compound	space group	system	experiment	theory	result
PtNi2GeSi2	Pm	on the lattice of CoNi2GeSi2	-	DFT-PBEsol	theoretical band gap 0.00 eV
ZnO	F-43m	-	a = 4.47 Å (zinc-blende); ZnO (phase not stated): density 5.68 g/cm³ (single crystal, hexagonal, class 6mm)	DFT (LDA)	density 5.948 g/cm³; mean distance to the nearest neighbour 1.947 Å; lattice constant a 4.496 Å; shortest distance from Zn to another atom 1.947 Å
NiI2	C2/m	-	ordered moment 1.6 μB (for Ni, 4.2 K)	r2SCAN+rVV10	largest spin moment on one atom 1.440 μB
Au2GaAlO4	P-3m1	at the lattice parameters of In2GaAlO4	-	DFT-PBE	mean distance to the nearest neighbour 2.071 Å; mean distance from the Au site to its 2 nearest neighbours 2.261 Å